First-principles data

We ran HSE06 on trigonal KLiSO4 and found that its calculated E_g is 7.35 eV.
We ran HSE06 on MgScAlO4 (space group R3m) and found that its calculated E_g is 6.11 eV.
When Ga2MoO6 (space group P42/mnm) is calculated with HSE06, the calculated E_g is 2.00 eV.
We ran r2SCAN on α-MgCl2 (space group R-3m) and found that its calculated E_g is 6.47 eV. Experimentally, MgCl2 (R-3m) has a band gap of 9.2 eV.
We ran HSE06 on LiPbF5 (space group C2/c) and found that its calculated E_g is 5.05 eV.
We ran r2SCAN on V6Mo5Rh (space group Immm) and found that its calculated E_g is 0.00 eV.
When CuCdGaS3 (space group Cm) is calculated with DD-r2SCANH with spin-orbit coupling, the calculated E_g is 1.69 eV.
We ran r2SCAN on MgNb2B6 (space group P6/mmm) and found that its calculated E_g is 0.00 eV.
When perovskite SrBiO3 is calculated with HSE06, the calculated E_g is 1.39 eV.
When orthorhombic CaSnO3 (start: r²SCAN) is calculated with GW (G0W0 from r2SCAN), the calculated E_g is 4.77 eV. In the lab, it shows an optical gap of 4.44 eV (at an unstated temperature).
When ZrTi2Ga4 (space group I4/mmm) is calculated with r2SCAN, the calculated E_g is 0.00 eV.
We ran r2SCAN on perovskite BaUS3 and found that its calculated E_g is 0.33 eV.
We ran HSE06+D3 on SrH4P2O6 (space group P-1) and found that its calculated E_g is 8.49 eV.
When Cu2ZnSiSe3S (space group Cm) is calculated with r2SCAN, the calculated E_g is 1.01 eV.
When AgCuS (space group Cmcm) is calculated with r2SCAN+rVV10, the calculated E_g is 0.47 eV. Experiment gives AgCuS (room-temperature orthorhombic (beta), Cmc21) a band gap of 0.9 eV (optical diffuse reflectance).
When pyrite-type MgTe2 (space group Pa-3) is calculated with HSE06, the calculated E_g is 1.87 eV.
We ran HSE06 on C4N4S3 (space group P21/m) and found that its calculated E_g is 3.06 eV.
We ran HSE06 on TlAgTe (space group Pnma) and found that its calculated E_g is 1.15 eV.
We ran HSE06 on Cs3SbH2 (space group P-1) and found that its calculated E_g is 2.13 eV.
We ran r2SCAN+D4 on ZrVCl6 (space group P-31m) and found that its calculated E_g is 1.19 eV.
We ran r2SCAN on La2InGa2 (space group P4/mbm) and found that its calculated E_g is 0.00 eV.
We ran G0W0 with spin-orbit coupling on Ba3Sb2O6 (space group P-1) and found that its calculated E_g is 4.69 eV.
When Na2AgAs (space group Cmcm) is calculated with HSE06 with spin-orbit coupling, the calculated E_g is 1.23 eV.
We ran an optimally tuned hybrid with spin-orbit coupling on Pb2ZrTiO6 (space group I4mm) and found that its calculated E_g is 3.29 eV.
When SrCu2GeS4 (space group I-42m) is calculated with r2SCAN, the calculated E_g is 1.13 eV. Measurements on SrCu2GeS4 (trigonal) find a band gap of 2.8 eV.
When BeGeAs2 (space group I-42d) is calculated with r2SCAN+rVV10, the calculated E_g is 0.88 eV.
We ran r2SCAN on Ta3SiC (space group Cmcm) and found that its calculated E_g is 0.00 eV.
When SbSiTe3 (space group R-3) is calculated with an optimally tuned hybrid with spin-orbit coupling, the calculated E_g is 0.60 eV. Measurements on it find a band gap of 0.6 eV (powder, optical absorption edge).
When NbV3O8 (space group P2/m) is calculated with HSE06, the calculated E_g is 1.90 eV.
We ran r2SCAN on Pd5Al3 (space group Pbam) and found that its calculated E_g is 0.00 eV.
We ran r2SCAN+rVV10 on Bi2MgTe4 (space group R-3m) and found that its calculated E_g is 1.03 eV.